Simulation summary

Q: What does PET-MAD-S 1.6 (machine-learned potential) give for rhombohedral Hg3MgS2Te2 [R3m, rhombohedral]?
A: The elastic constant C44 is 4.30 GPa, the Poisson's ratio (Hill average) is 0.402, the longitudinal speed of sound in a polycrystal is 2.893 km/s, the transverse speed of sound in a polycrystal is 1.170 km/s and the elastic Debye temperature is 126.7 K.

Task: estimate the PET-MAD-S 1.6 (machine-learned potential) result for Cd4Zn2Se2Te3S [P1].
Answer: transverse speed of sound in a polycrystal 1.759 km/s and elastic Debye temperature 191.5 K

Experimentally, SnS (Pnma) at ambient pressure has a volume of 24.31 Å³/atom (diffraction).
Task: estimate the PET-OMAD-S (machine-learned potential) result for α-SnS [Pnma] (at 1.5 GPa).
Answer: volume 22.4 Å³ per atom

Q: What does HISS give for tetragonal Au4Ru2Sc3Zr3 [I4/mmm, tetragonal]?
A: The volume is 18.7 Å³ per atom.

Task: estimate the MACE-MPA-0 (machine-learned potential) result for La4CuAu2Ge [Pmm2].
Answer: volume 27.4 Å³ per atom

Q: What does r2SCAN+SOC give for monoclinic RuFe2Nb9 [C2/m, monoclinic] ((001)-plane biaxial strain: +1%)?
A: The volume is 16.4 Å³ per atom.

Task: estimate the r²SCAN result for tetragonal BaNa2SiS4 [I-42m, tetragonal].
Answer: lowest optical phonon at the zone centre (negative if imaginary) 84.41 cm⁻¹, mean electronic relative permittivity 3.953, long-wavelength refractive index (mean over directions) 1.988 and birefringence (extraordinary less ordinary index) 0.057

Measurements on ScNbO4 (P2/c) find a band gap of 4.8 eV (monoclinic wolframite-type, powder, UV-vis diffuse reflectance).
Q: What does AM05 give for wolframite-type scandium niobate [P2/c, monoclinic]?
A: The computed smallest direct gap is 3.485 eV.

Task: estimate the PBEsol result for tetragonal Zn6Au3CdRh2 [I4mm, tetragonal].
Answer: density of states within about 0.4 eV of the Fermi level 0.271 states/eV per atom, highest zone-centre vibration of the computed cell 239.2 cm⁻¹ and energy of mixing from RhAu2Zn3 and RhCd2Zn3 in the P4/mmm structure -10.52 meV/atom

Q: What does PBEsol give for tetragonal Ga2AuZr [P4/mmm, tetragonal] (1.5 GPa)?
A: The volume is 16.9 Å³ per atom.

Q: What does r²SCAN give for Au5Ag [P-62m] (+0.75% shear strain between [0001] and [11-20])?
A: The lowest optical phonon at the zone centre (negative if imaginary) is 41.31 cm⁻¹.

Q: What does PBEsol give for trigonal Cd4Se3Te [P3m1, trigonal]?
A: The lowest optical phonon at the zone centre (negative if imaginary) is 24.02 cm⁻¹, the mean lattice thermal conductivity at 300 K is 4.294 W/(m K), the lattice thermal conductivity across the c axis at 300 K is 4.391 W/(m K), the lattice thermal conductivity along the c axis at 300 K is 4.100 W/(m K) and the mean lattice thermal conductivity at 300 K with a single isotope of each element is 4.363 W/(m K).

Q: What does mTASK give for hexagonal CdBaOS [P63mc, hexagonal] (remark: doubtful)?
A: The hole mass (harmonic mean over directions) is 3.499 m_e.

Task: estimate the r2SCAN+rVV10 result for trigonal TiMo2S3Se3 [P3m1, trigonal].
Answer: density of states within about 0.2 eV of the Fermi level 0.404 states/eV per atom, shear modulus (Hill average) 31.88 GPa, Young's modulus (Hill average) 77.27 GPa, elastic constant C11 150.0 GPa, elastic constant C12 18.33 GPa and elastic constant C13 21.15 GPa

Q: What does PBEsol give for rhombohedral Zn2CdMgTe4 [R3m, rhombohedral]?
A: The computed band gap is 0.89 eV.

Task: estimate the PBEsol result for tetragonal BeLiAs [P4/nmm, tetragonal] ((100)-plane biaxial strain: +3%) (remark: without LO-TO splitting).
Answer: highest zone-center phonon frequency 547 cm⁻¹